First-principles data

C2H6N10O2 (P-1) (-1% biaxial strain in the (001) plane) was studied in r²SCAN+D3(BJ), where its cell volume per atom equals 8.5 Å³/atom. In the lab, unstrained C2H6N10O2 (P-1) shows a volume of 8.73 Å³/atom (153 K, diffraction).